Computed values

Task: estimate the r2SCAN result for Hf2Ti3NbN6 (C2/m) (+2% biaxial strain in (001), no Poisson relaxation).
Answer: ⟨d_NN⟩ 2.174 angstrom, shortest Hf–neighbor distance in the first coordination shell 2.153 angstrom and largest Hf–ligand distance in the first coordination shell 2.250 angstrom

Task: estimate the PBEsol result for beta-Fe2PO5 (biaxial ε_∥ = +2%, (001) plane).
Answer: volume 11.2 Å3/atom
In the lab, unstrained Fe2PO5 (I41/amd) shows a volume of 11.13 Å³/atom (17 K, diffraction).

Q: What does PET-OMat-S (machine-learned potential) give for Sb5AlP6 (Pm)?
A: The Hill shear modulus is 19.30 GPa and the polycrystalline Young's modulus (Hill) is 47.40 GPa.

Task: estimate the PET-MAD-S 1.6 (machine-learned potential) result for ZrTiGe2 (Amm2) (biaxial ε_∥ = +2%, (001) plane).
Answer: volume 17.9 Å3/atom

Q: What does PBE+D3(BJ) give for Hf3S4Se2 (P-3m1)?
A: The bulk elastic modulus is 38 GPa.

Q: What does revTPSS give for ZnVAsO6 (Cm)?
A: The calculated minimum direct band gap is 2.288 eV.

Task: estimate the PET-OMat-S (machine-learned potential) result for C15 CaAl2 (Fd-3m).
Answer: longitudinal acoustic velocity (polycrystalline average) 6.948 km/s, speed of sound (shear waves, polycrystal) 4.418 km/s and Debye characteristic temperature from elastic data 520.3 K

Q: What does WC give for chalcopyrite ZnGeP2 (I-42d)?
A: The volume is 19.8 Å3/atom.
Measurements on it find a volume of 20.05 Å³/atom (diffraction).

Task: estimate the PBEsol result for TiSiC2 (P63mc).
Answer: ΔH_f -0.09 eV per atom

Q: What does r2SCAN give for Cs2NaLaCl6 (P4/mmm) (remark: doubtful)?
A: The directionally averaged hole effective mass (harmonic mean) is 5.098 m0.

Q: What does r2SCAN give for w-BN (P63mc) (+3% biaxial strain in the (0001) plane)?
A: The volume is 6.2 Å3/atom.
In the lab, unstrained BN (F-43m) shows a volume of 5.91 Å³/atom (diffraction).

Q: What does PBE+D3(BJ) give for SnSi5C6 (R3) (remark: doubtful: it includes the strain energy of another functional's geometry)?
A: The ΔH_f is -0.07 eV per atom.